Formula, Symmetry, System, lab value, Method, Remark, Formation energy [eV/atom]
Ta4V2FeRu, P4/mmm, 2/2 superlattice, -, PBEsol, -, -0.21
BaCuSi2, Cmcm, -, -, LDA, doubtful: it includes the strain energy of another functional's geometry, -0.33
CaCdP, C2/m, -, -, PET-OMat-S (machine-learned potential), -, -0.70
CsRbCd2Sb2, P4mm, -, -, HSE06, -, -0.47
B2 IrAl, Pm-3m, -, "formation enthalpy = -185 kJ/mol (give or take 0.018, by direct synthesis calorimetry)", LDA, doubtful: it includes the strain energy of another functional's geometry, -0.98
LuGe, Cmcm, -, -, r²SCAN, -, -0.89
Ti2Ir2SiGe, Pmn21, -, -, r²SCAN, -, -0.92
Ti8CoIr, P4/m, 1/1 superlattice, -, LDA, doubtful: it includes the strain energy of another functional's geometry, -0.31